Calculated properties

[r2SCAN] YMo2N5 (space group P21/c): magnetic moment = 0.00 μB per atom
[PBEsol] tetragonal Nb4CrC4(130) slab (space group I4/m, tetragonal), spin-paired calculation: surface energy = 2.05 J/m²
[r2SCAN] tetragonal Fe4CoBe2Si (space group I4/mcm, tetragonal): density = 6.52 g/cm³, energy above competing phases = 93 meV/atom, cohesive energy = 4.62 eV/atom, states at Fermi level = 0.55 per eV per atom
[r2SCAN] tetragonal Cs2Au2CdBi2 (space group I4/mmm, tetragonal): density = 6.83 g/cm³, energy above competing phases = 138 meV/atom, cohesive energy = 2.24 eV/atom, states at Fermi level = 0.04 per eV per atom
[r2SCAN] LaNbO3 (space group Pnma): magnetic moment = 0.00 μB per atom
[r²SCAN+U] tetragonal Gd2Ni2O5(102) slab (space group P4/mmm, tetragonal) (remark: perhaps lowered by a distortion): surface energy = 0.74 J/m²
[r²SCAN+U] Ti2O3 (space group C2/m): volume = 11.1 Å³ per atom; vs measured: Ti2O3 (R-3c): volume 10.44 Å³/atom (diffraction)
[r2SCAN] RaRhCuH6 (space group P213): magnetic moment = 0.00 μB per atom